DFT results

According to DFT-r2SCAN, Nb<sub>3</sub>VGa<sub>2</sub>C<sub>2</sub> (P3m1) has a near-Fermi-level density of states (DOS, window half-width ≈ 0.2 eV) of 0.467 states/eV per atom. At the SevenNet-l3i5 (machine-learned potential) level, SrCdZnSi<sub>2</sub> (I-4m2) shows a lowest zone-center optical phonon frequency (negative if imaginary) of 49.06 cm-1. According to DFT-HSE06, InAl<sub>4</sub>P<sub>2</sub>Sb<sub>3</sub> (R3m) (at 4 GPa) has a computed VBM–CBM gap of 1.10 eV. According to DFT-PBEsol, Ca<sub>8</sub>AgPd<sub>3</sub> (P422) has a mean atomic volume of 27.2 Å³/atom. At the SevenNet-0 (machine-learned potential) level, ZrIrNiSi<sub>2</sub> (I-4m2) shows a formation energy of -0.86 eV atom⁻¹. At the evGW0@r2SCAN level, In4GaP4Sb (Imm2) (at 3 GPa) shows a computed VBM–CBM gap of 1.09 eV. At the HISS level, Rb<sub>3</sub>LuBr<sub>6</sub> (R-3) shows an electron effective mass m* of 0.39 m_0. At the PET-MAD-S 1.6 (machine-learned potential) level, RbLiGeF<sub>6</sub> (P312) shows a bulk modulus K of 31 GPa. According to rSCAN, MgO (Fm-3m) (+0.75% uniaxial strain along [111]) has a mean atomic volume of 9.3 Å³/atom. Experiment gives unstrained MgO (Fm-3m) a volume of 9.34 Å³/atom (300 K, diffraction). According to DFT-HSE06, InAl<sub>6</sub>P<sub>4</sub>Sb<sub>3</sub> (Cm) has an average nearest-neighbor distance around Al (CN = 4) of 2.505 Å. According to DFT-PBEsol, YAlV<sub>2</sub>O<sub>8</sub> (I-4) (remark: without LO-TO splitting) has a highest Γ-point phonon frequency of 835 cm-1. According to rMS-RPBEl, BaNi2Cd (R-3m) has a mean atomic volume of 23.3 Å³/atom. At the DFT (LDA) level, Rb<sub>2</sub>SCl<sub>4</sub>IBr (I4mm) (remark: doubtful: it relaxed to a cell whose proportions differ from the given one's by over 8%) shows a formation energy of -1.39 eV atom⁻¹. At the EAM (force field) level, TiTaCu (P4/nmm) (at 6 GPa) shows a lowest zone-center optical phonon frequency (negative if imaginary) of 95.21 cm-1. At the DFT-HSE06 level, Au2InGaS4 (I-4) shows a mean atomic volume of 22.7 Å³/atom. At the optB86b-vdW level, Sn<sub>2</sub>SeTe (Pmm2) shows a mean atomic volume of 30.0 Å³/atom.